DFT results

Pt2SSe3, substitutional indium on the platinum site (next to 6 Se) in a sheet, 1/12 substitution; DFT (r2SCAN); unit-cell parameter a 3.654 Å; b-axis length 12.73 Å; thickness between the outermost atoms 2.957 Å; average nearest-neighbor distance at the 6-coordinate dopant site 2.731 Å; per-atom area change ΔA/A0 0.228 %
ZrNi5Al4 in P4/mmm, (110) surface, 6.1 Å film; hybrid DFT (HSE06); work function φ 4.42 eV
(100)-oriented Nb2IrSi2 surface in P4/mbm, slab thickness = 6.1 Å; hybrid DFT (HSE06) (remark: doubtful: it includes the strain energy of another functional's geometry); surface energy γ 2.52 J/m²
CuBSSe in I212121; DFT (r2SCAN); unit-cell parameter a 5.032 Å; b-axis length 5.237 Å; c-axis length 9.355 Å
SrCa4S5 in C2/m, neutral calcium monovacancy (site 2 of 2), 30-atom simulation cell; BLYP (remark: doubtful: the moment doesn't fit the electron count, so bands are partly filled on this k-mesh); total spin magnetic moment of the cell 1.214 μ_B; highest spin magnetic moment among all atomic sites 0.205 μ_B
Sr3GeN3 in R-3, substitutional tin on the germanium site, 1/6 substitution; HISS (remark: doubtful); theoretical largest energy gap near the Fermi level 1.052 eV
Cs2CuNiAs2 in P1; DFT (PBEsol); mixing energy relative to CsCuAs and CsNiAs in the C2/m structure 5.901 meV atom⁻¹
Cu2FeSiSe4 in Fmm2, neutral silicon monovacancy, 32-atom simulation cell; vdW-DF2 (remark: doubtful: the moment doesn't fit the electron count, so bands are partly filled on this k-mesh); theoretical HOMO-LUMO gap 0.000 eV
Y3Ag2Al in P-3m1; DFT (r2SCAN); formation enthalpy -0.39 eV/atom
AlB2-type CrB2 in P6/mmm, Re substituting for Cr, 1 in 8; r2SCAN+SOC; density of electronic states g(E) within roughly 0.4 eV on either side of the Fermi level 0.354 states/eV per atom; total spin magnetic moment of the cell 14.86 μ_B; highest spin magnetic moment among all atomic sites 2.297 μ_B; largest magnitude of the atomic orbital moment μL 0.078 μ_B
La4Au2Ag3 in P-3m1, neutral gold-on-lanthanum antisite (7-fold site), 36-atom simulation cell; DFT (PBEsol); density of electronic states g(E) within roughly 0.4 eV on either side of the Fermi level 0.765 states/eV per atom
TaPd6Cu5 in Cmmm; DFT (PBEsol) (remark: without LO-TO splitting); highest-frequency Γ mode without LO–TO splitting 232 cm-1
Cu4In4Te3SeS4 in P1; vdW-DF2; mixing energy relative to CuInSeS and CuInTeS in the P1 structure 3.516 meV atom⁻¹
Bi2Se2ICl in Pmn21; WC; direction-averaged hole mass mh (harmonic mean) 1.563 m₀
tantalum disilicide in P3112, substitutional titanium on the silicon site, 1/18 substitution; vdW-DF-cx (remark: doubtful: it includes the strain energy of another functional's geometry); substitution energy 0.92 eV
(101)-oriented Ba5CaMg4 surface in P4/mmm, slab thickness = 8.4 Å; r2SCAN+SOC; work function φ 2.55 eV
Hf3ZrS8, substitutional selenium on the sulfur site (next to 2 Hf and 1 Zr) in a sheet, 1/24 substitution; N12-SX; theoretical largest energy gap near the Fermi level 2.076 eV; theoretical HOMO-LUMO gap 2.076 eV
Ra2SrPo3 in P-3m1, (10-10) surface, 4.4 Å film; TM; EA 4.16 eV
(110)-oriented Heusler TaCo2Al surface, slab thickness = 6.2 Å; EAM (force field); surface energy γ 1.61 J/m²
Ti2InN in P63/mmc, substitutional hafnium on the indium site, with 25% hafnium; HSE12s; density of electronic states g(E) within roughly 0.4 eV on either side of the Fermi level 0.470 states/eV per atom
WMo2CrN4 in P-6m2, C substituting for N (next to 3 Mo and 3 W), 1 in 16; r2SCAN+rVV10; density of electronic states g(E) within roughly 0.4 eV on either side of the Fermi level 0.502 states/eV per atom
VTe2 in P-6m2, neutral V vacancy (site 3 of 3), 36-atom cell; rVV10; density of electronic states g(E) within roughly 0.4 eV on either side of the Fermi level 0.682 states/eV per atom; spin polarisation near the Fermi level 4.80 %; total spin magnetic moment of the cell 9.706 μ_B; highest spin magnetic moment among all atomic sites 1.021 μ_B
Ba2Sr2Zn3F14 in P3; hybrid DFT (HSE06) (remark: doubtful: it includes the strain energy of another functional's geometry); mixing energy relative to Sr4Zn3F14 and Ba4Zn3F14 in the P-62m structure 3.318 meV atom⁻¹
Ni6V6O20Cl in C2; DFT (r2SCAN); unit-cell parameter a 13.09 Å; b-axis length 8.470 Å; c-axis length 7.147 Å
Pb2CdS3 in Imm2, substitutional phosphorus on the sulfur site (4-fold site), 1/15 substitution; MACE-MPA-0 (machine-learned potential); substitution energy 1.60 eV
Zn3Ta2O8 in C2/c, substitutional copper on the zinc site (site 2 of 2), 1/6 substitution; PBE0 (remark: doubtful); theoretical largest energy gap near the Fermi level 4.185 eV; vs measured: undoped Zn3Ta2O8 (C2/c): band gap = 4.5 eV (powder, UV-Vis diffuse reflectance)
(11-20)-oriented SrCaNI surface in R-3m, slab thickness = 7.7 Å; DFT (PBEsol); IP 3.35 eV
Zr3Rh2NiGa3 in P-62m, (10-10) surface, 12.3 Å film; DFT (r2SCAN); work function φ 3.78 eV
(010)-oriented SrCuMnSe3 surface in P21/m, slab thickness = 7.8 Å; HISS; theoretical energy gap 0.00 eV
(111)-oriented WIr3 surface in Pm-3m, slab thickness = 8.9 Å; DFT (r2SCAN); mean nearest-neighbour (NN) spacing 2.612 Å; film thickness (nucleus to nucleus) 6.628 Å; separation of the closest pair of atoms 2.565 Å
NbCl3I in C2/m, substitutional tellurium on the chlorine site (2-fold site), 1/18 substitution; r2SCAN+D3(BJ); total spin magnetic moment of the cell 0.999 μ_B; highest spin magnetic moment among all atomic sites 0.473 μ_B
(100)-oriented CdHgS2 surface in P-4m2, slab thickness = 14.5 Å; DFT (LDA); IP 5.76 eV